## CaLa₄N₄ in I4/m, #87
DFT-PBEsol results
mean atomic volume: 19.7 Å^3/atom

## Ba₄Nb₂O₉ in P321, #150
HSEsol results
mean atomic volume: 16.7 Å^3/atom

## BaNi4O8 in R-3m
r2SCAN+U results
mean atomic volume: 13.7 Å^3/atom

## AlHf₂N MAX phase in P6₃/mmc, #194
r2SCANh results
mean atomic volume: 15.6 Å^3/atom

## BiLiMgO₄ in Imma, #74
DFT-r2SCAN results
mean atomic volume: 12.0 Å^3/atom

## zinc tungsten oxide (ZnWO₄) in P2/c, #13
HSE06+D3 results
mean atomic volume: 10.8 Å^3/atom
experimental value: volume 11.07 Å³/atom (293 K, diffraction)

## cubic yttrium(III) oxide, spin-unpolarized
r2SCAN+rVV10 results
mean atomic volume: 14.8 Å^3/atom
experimental value: Y2O3 (Ia-3): volume 14.91 Å³/atom (diffraction)

## Ag₄Li₉ in Fmm2, #42
DFT-r2SCAN results
mean atomic volume: 16.9 Å^3/atom

## AlGe₃La₃ in Imm2, #44
r2SCAN+rVV10 results
mean atomic volume: 25.4 Å^3/atom

## AsLiO₆W in Pna2₁, #33
DFT-r2SCAN results
mean atomic volume: 11.4 Å^3/atom

## K₆O₅Pb₂ in P-1, #2
DFT-r2SCAN results
mean atomic volume: 22.7 Å^3/atom

## PdSbY in P4/nmm, #129
DFT-r2SCAN results
mean atomic volume: 22.7 Å^3/atom

## CuCrVS4 in Imma
DFT-r2SCAN results
mean atomic volume: 17.1 Å^3/atom

## wurtzstannite copper cadmium germanium sulfide
r2SCAN+rVV10 results
mean atomic volume: 19.5 Å^3/atom
experimental value: volume 19.85 Å³/atom (diffraction)

## Co₃Ni₄Zr₂ in Fmmm, #69
DFT-r2SCAN results
mean atomic volume: 12.8 Å^3/atom

## Ag₂AlGaSe₄ in I-4, #82
r2SCAN+rVV10 results
mean atomic volume: 24.4 Å^3/atom

## Ag2CdSnSe3S in Cm
r2SCAN+rVV10 results
mean atomic volume: 26.7 Å^3/atom

## NpPd3 in Pm-3m
DFT-r2SCAN results
mean atomic volume: 17.6 Å^3/atom
experimental value: volume 16.84 Å³/atom (diffraction)

## ordered Hf₀.₇₅Ti₀.₂₅C in R-3m, #166
DFT-r2SCAN results
mean atomic volume: 11.9 Å^3/atom

## Ag7CuGa8Te8S8 in P1
HSEsol results
mean atomic volume: 24.6 Å^3/atom

## CaIrO3-type magnesium metasilicate
DFT-r2SCAN results
mean atomic volume: 8.1 Å^3/atom
experimental value: MgSiO3 (Pbca): volume 10.41 Å³/atom (diffraction)

## ErNiIn in P-62m
r2SCAN+rVV10 results
mean atomic volume: 19.1 Å^3/atom

## inverse perovskite Ba₃OPb in Pm-3m, #221
DFT-r2SCAN results
mean atomic volume: 33.1 Å^3/atom
experimental value: volume 32.54 Å³/atom (diffraction)

## HN₂₄O₈Sc₃₂ in Fmm2, #42, spin-unpolarized
DFT-r2SCAN results
mean atomic volume: 11.1 Å^3/atom